Computed values

PBEsol run on Ga2Al2P3Sb in Amm2, Sn substituting for Sb, 1 in 4 (remark: doubtful) finished: net μ_spin per cell = 0.247 μ_B, maximum spin magnetic moment on a single atom = 0.037 μ_B
HSE06 run on SrLaCuSe3 in P21/m finished: minimum interatomic distance = 2.504 angstrom
r2SCAN run on monoclinic NaZnSO₄F in #15, neutral missing sulfur atom (V_S), calculated in a cell of 32 atoms finished: net μ_spin per cell = 6 μ_B, maximum spin magnetic moment on a single atom = 1.483 μ_B
HSE06 run on hexagonal HfMo₂N₃ in #182, (101̄0) face, film thickness 8.7 Å (remark: doubtful: the differences between the cells may be largely numerical noise or rounding) finished: work function φ = 3.22 eV
PET-OMat-S (machine-learned potential) run on trigonal TiNbNi₂Zn₂ in #164 finished: GH = 60.62 GPa, VRH Young's modulus = 160.1 GPa, second-order elastic constant C11 = 255.0 GPa, second-order elastic constant C12 = 106.9 GPa, second-order elastic constant C13 = 90.40 GPa, second-order elastic constant C33 = 255.0 GPa
PBEsol run on Hf₂NiGeSi, (010) slab, ~8 Å thick, indexed on the ordered crystal's axes finished: DOS within ~0.2 eV of EF = 0.771 states/eV per atom
HISS run on rhombohedral TiIr₂RhAl₄ in #166 (remark: not the ground state) finished: calculated band gap = 0.00 eV
PET-OMat-S (machine-learned potential) run on NiAs-type NbS, (101̄0) face, film thickness 8.5 Å finished: surface energy per unit area = 0.82 J/m²
r²SCAN+D3(BJ) run on rhombohedral ScIn₂Se₄ in #166, ultrathin sheet, 1-layer slab finished: mean NN distance = 2.636 angstrom, thickness between the outermost atoms = 10.55 angstrom, a = 4.037 angstrom
HSE06 run on orthorhombic Pd₃CuGa₂ in #72, (010) face, film thickness 6.6 Å (remark: doubtful: it includes the strain energy of another functional's geometry) finished: surface energy per unit area = 1.08 J/m²
r2SCAN run on tetragonal TiMnCo₂ in #123 (remark: doubtful) finished: crystallographic density Dx = 7.329 g/cm3, mean NN distance = 2.534 angstrom, avg. distance from Ti to its 8 NNs = 2.534 angstrom, avg. distance from Mn to its 8 NNs = 2.534 angstrom
PBEsol run on Pb7SSe4Te2 in I4mm, neutral Se vacancy (site 4 of 4), 28-atom cell, from the pure elements finished: E_f = 2.01 eV
HSE06 run on tetragonal Ca₂Ag₂CoO₂S₂ in #139 finished: calculated band gap = 0.00 eV
r2SCAN run on L21 YCu₂In, (110) face, film thickness 4.6 Å finished: mean NN distance = 2.724 angstrom, film thickness (nucleus to nucleus) = 2.799 angstrom, minimum interatomic distance = 2.702 angstrom
r²SCAN+rVV10 run on Zr4CoAg in P4/mcc, (101) surface, 4.1 Å film finished: surface energy per unit area = 1.89 J/m²
PET-OMat-S (machine-learned potential) run on tetragonal Ga₂SiS in #122 finished: bulk modulus B0 = 60 GPa
r2SCAN run on rock salt KI finished: calculated band gap = 4.58 eV; vs experiment: band gap = 6.3 eV (rocksalt, 80 K, direct, Γ15(3/2)-Γ1 interband threshold, optical absorption)
LDA run on monoclinic InGaP₂ in #8, (010) face, film thickness 10.0 Å finished: conduction band minimum below the vacuum level = 4.43 eV
r2SCAN run on YAB (YAl3B4O12) in R32 finished: calculated maximum gap around the Fermi energy = 6.096 eV, calculated energy separation between the highest filled and lowest empty states = 6.096 eV; vs experiment: optical gap = 7.29 eV (vacuum-ultraviolet transmission cutoff)
HSE06 run on hexagonal La₃Rh₂AgIn₃ in #189, (101̄0) face, film thickness 13.1 Å (remark: doubtful: it includes the strain energy of another functional's geometry) finished: surface energy per unit area = 1.00 J/m²
PBEsol run on cubic Ca₃Ru₄Ga₄ in #217, neutral calcium-on-ruthenium antisite defect (Ca_Ru), calculated in a cell of 33 atoms finished: DOS within ~0.4 eV of EF = 0.612 states/eV per atom
HSE06 run on trigonal In₂Ga₂AsSb₃ in #156, (112̄0) face, film thickness 6.6 Å finished: VBM depth below vacuum = 5.30 eV
EAM (force field) run on tetragonal Ti₄Al₅ in #139, (110) face, film thickness 18.3 Å finished: surface energy per unit area = 1.30 J/m²
HISS run on monoclinic Au₆Ag₂In in #12, (001) face, film thickness 8.2 Å (remark: doubtful) finished: work function φ = 4.96 eV
r2SCAN run on tetragonal La₉ScSn₂ in #123, aluminum replacing tin (Al_Sn), 1-in-4 replacement finished: a = 5.052 angstrom, unit-cell parameter c = 15.32 angstrom, ⟨dNN⟩ (dopant site, 12-fold coordination) = 3.550 angstrom, ΔV/V (per-atom volumes) = -0.575 %
PBEsol run on Ru2Co3Ni2 in Cm finished: cell volume per atom = 11.2 A^3/atom
SCAN run on antiperovskite Fe₃NiN finished: total magnetic moment per atom = 1.77 μB/atom; vs experiment: saturation moment per atom = 1.43 μB (powder)
PBEsol run on hexagonal Zr₂VC in #194, (112̄0) face, film thickness 6.4 Å finished: DOS within ~0.2 eV of EF = 0.750 states/eV per atom, maximum spin magnetic moment on a single atom = 0.000 μ_B
HISS run on monoclinic AuSn₃Sb in #14, (100) face, film thickness 9.6 Å finished: work function φ = 4.47 eV
PBEsol run on rhombohedral Zr₄InTe₈ in #166, neutral nitrogen interstitial defect (Nᵢ), calculated in a cell of 26 atoms finished: DOS within ~0.4 eV of EF = 0.358 states/eV per atom
GAM run on RuPt2CuAl8 in P422, Fe substituting for Pt (next to 8 Al and 2 Cu), 1 in 8 (remark: doubtful: the cells may differ in a second way, such as a distortion that only some of them made, so their differences needn't come from the stated change) finished: DOS within ~0.4 eV of EF = 0.400 states/eV per atom
HSE06 run on Rh2MoO6 in P42/mnm, neutral O interstitial, 36-atom cell finished: DOS within ~0.4 eV of EF = 0.029 states/eV per atom